Within r²SCAN, fluorite-type AuGa2 is found to have an atomic volume of 18.9 Å³ per atom. Experiment gives it a volume of 18.57 Å³/atom (diffraction).
tetragonal LaEuAlO4 (I4mm) (temperature: 300) was studied in Boltzmann equation in the hybrid HSE06, where its mode-averaged phonon linewidth normalized by frequency at room temperature with the HSE06 hybrid functional equals 2.4 % and its off-diagonal share of the lattice thermal conductivity at room temperature in an HSE06 BTE calculation equals 4.35 %.